Computed values

When Fe$_{3}$GeO$_{4}$ in I$\bar{4}$2m, #121 (at p = 6 GPa) is calculated with HSE06 (remark: not the ground state), the V/N is 12.4 Å³/atom.
When C$_{12}$H$_{6}$Se$_{6}$ in C2/c, #15 (at p = 4 GPa) is calculated with rVV10, the V/N is 12.7 Å³/atom. Experimentally, C12H6Se6 (C2/c) at ambient pressure has a volume of 16.01 Å³/atom (295 K, diffraction).
When C$_{4}$H$_{4}$Br$_{2}$ in P$\bar{1}$, #2 is calculated with rVV10, the V/N is 14.1 Å³/atom.
We ran rev-vdW-DF2 on AsS$_{3}$Sb$_{3}$Te$_{3}$ in Pm, #6 and found that its V/N is 28.0 Å³/atom.
We ran PBEsol on Br$_{2}$I$_{4}$NbRb$_{2}$ in C2/m, #12 (+0.5% axial strain in the [100] direction) and found that its V/N is 36.8 Å³/atom.
We ran LDA on WReS2Te2 in Cm, monoclinic and found that its V/N is 20.7 Å³/atom.
When FeSi-type RhSn (at p = 1.5 GPa) is calculated with BEEF-vdW, the V/N is 17.7 Å³/atom. In the lab, RhSn (P213) at ambient pressure shows a volume of 16.92 Å³/atom (diffraction).
We ran PET-MAD-S 1.6 (machine-learned potential) on ScSnCl5 in Immm and found that its V/N is 30.5 Å³/atom.
We ran SevenNet-0 (machine-learned potential) on AsAuCs$_{5}$P in R$\bar{3}$m, #166 (100% unlike-species pairs, R$\bar{3}$m ordering) and found that its V/N is 41.6 Å³/atom.
When Hf3Co8Au in R3m is calculated with r2SCAN, the V/N is 13.4 Å³/atom.
We ran r2SCAN on AgCuSe$_{2}$SiTe$_{2}$Zn in C2, #5 and found that its V/N is 25.4 Å³/atom.
We ran r2SCAN on AlCu$_{3}$GaHf$_{2}$Ni in P3m1, #156 and found that its V/N is 14.7 Å³/atom.
When LaFeIrSi2 in F222 (I-4m2 order) is calculated with PBEsol, the V/N is 16.6 Å³/atom.
When Fe$_{5}$Ta$_{4}$Ti in P4/mmm, #123 (biaxially strained by +1.2% in the (001) plane) is calculated with EAM (force field), the V/N is 14.0 Å³/atom.
We ran PET-OMat-S (machine-learned potential) on CuSSc$_{2}$ in Cmcm, #63 and found that its V/N is 17.9 Å³/atom.
When Br$_{3}$Cd$_{3}$Sb in Pm$\bar{3}$m, #221 is calculated with r2SCAN, the V/N is 28.5 Å³/atom.
When CoIn$_{3}$ in P4$_{2}$/mnm, #136 (biaxially strained by -0.8% in the (100) plane) is calculated with PET-MAD-S 1.6 (machine-learned potential), the V/N is 20.2 Å³/atom. Experimentally, unstrained CoIn3 (P42/mnm) has a volume of 20.70 Å³/atom (diffraction).
When C$_{2}$GeNb in P3m1, #156 is calculated with MACE-MPA-0 (machine-learned potential), the V/N is 13.2 Å³/atom.
We ran optB88-vdW on Ba2MoAgO6 in C2/m and found that its V/N is 14.7 Å³/atom.
When triiron boride in Pnma, #62 is calculated with PET-OMat-S (machine-learned potential), the V/N is 9.8 Å³/atom.
We ran HSE06 on ordered Na$_{0.25}$Li$_{0.75}$AuBr$_{2}$ in R$\bar{3}$m, #166 (biaxially strained by -1.2% in the (0001) plane) and found that its V/N is 28.8 Å³/atom.
When CaO$_{3}$Zn$_{2}$ in Immm, #71 is calculated with HSEsol, the V/N is 11.2 Å³/atom.
When BeSeTe$_{3}$Zn$_{3}$ in Amm2, #38 is calculated with MACE-MPA-0+D3(BJ) (machine-learned potential), the V/N is 25.4 Å³/atom.
We ran HSEsol on Ca$_{2}$Ge$_{3}$InIr$_{4}$ in P$\bar{4}$m2, #115 and found that its V/N is 18.2 Å³/atom.
When potassium cyanide in R3m, #160 (at p = 10 GPa) is calculated with r2SCAN, the V/N is 14.8 Å³/atom.
When GeSb4Se7 in P-3m1 (+0.5% uniaxial strain along [1-100]) is calculated with SCAN+rVV10, the V/N is 26.3 Å³/atom.
When Ag$_{3}$Ru$_{4}$ in R$\bar{3}$m, #166 (biaxially strained by +2% in the (0001) plane) is calculated with vdW-DF2, the V/N is 17.5 Å³/atom.
We ran PBEsol on Ta10Nb3 in P-1 and found that its V/N is 17.6 Å³/atom.
When C$_{22}$H$_{14}$N$_{2}$ in P2$_{1}$/c, #14 is calculated with LDA, the V/N is 8.5 Å³/atom. Experimentally, it has a volume of 9.59 Å³/atom (293 K, diffraction).
We ran r2SCAN on LuFeNO in P4/mmm and found that its V/N is 11.8 Å³/atom.
When C$_{6}$H$_{4}$F$_{4}$Br$_{2}$P$_{2}$ in P$\bar{1}$, #2 (at p = 3 GPa) is calculated with r²SCAN+D3(BJ), the V/N is 12.9 Å³/atom.
We ran PBEsol on CPb$_{2}$Sn in Ama2, #40 (biaxially strained by +1.5% in the (001) plane) and found that its V/N is 25.8 Å³/atom.